How well do first-principles methods describe CaMg3SiN4 (I41/a)?

Volume. Calculations give 12.05 Å³/atom with r2SCAN, 11.98 Å³/atom with r2SCANh and 12.03 Å³/atom with HSE06. Measurements give 12.18 Å³/atom (293 K, diffraction).